{"compound": "ScAlN2", "space_group": "P4/mmm", "system": "+1.6% biaxial strain in the (100) plane, other dimensions held", "method": "PBEsol", "calculated Eg^dir [eV]": 0.596}
{"compound": "pyrophanite (MnTiO3)", "space_group": "R-3", "system": "-1.5% biaxial strain in the (0001) plane", "method": "HSE06", "calculated Eg^dir [eV]": 3.074, "largest atomic spin magnetic moment [μB]": 4.478, "experiment": "unstrained MnTiO3 (R-3): ordered moment 4.529 μB (for Mn, 5 K, neutron powder diffraction)"}
{"compound": "bcc Ta", "method": "r2SCAN", "V/N [Å³/atom]": 18.1, "experiment": "volume 18.06 Å³/atom (diffraction)"}
{"compound": "trigonal Ga3B3N5As", "space_group": "No. 156", "system": "-0.8% biaxial strain in the (0001) plane", "method": "PBE+D3(BJ)", "V/N [Å³/atom]": 9.8}
{"compound": "wurtzite GaN", "space_group": "P63mc", "system": "+1.8% shear strain between [0001] and [11-20]", "method": "RPBE", "calculated Eg^dir [eV]": 1.595, "experiment": "unstrained GaN (P63mc): band gap 3.39 eV (300 K)"}
{"compound": "wurtzite HgTe", "method": "r2SCAN", "V/N [Å³/atom]": 35.6, "experiment": "HgTe (F-43m): volume 34.01 Å³/atom (diffraction)"}
{"compound": "VHfTaSe6", "space_group": "P3m1", "method": "PBE+D3(BJ)", "lattice parameter along the a axis [Å]": 3.514, "lattice constant c [Å]": 17.98, "density [g/cm³]": 7.635, "mean NN distance [Å]": 2.584}
{"compound": "NbFeSb", "space_group": "F-43m", "method": "PBE", "minimum optical phonon frequency ω_min at the Γ point (imaginary modes negative) [1/cm]": 200.9}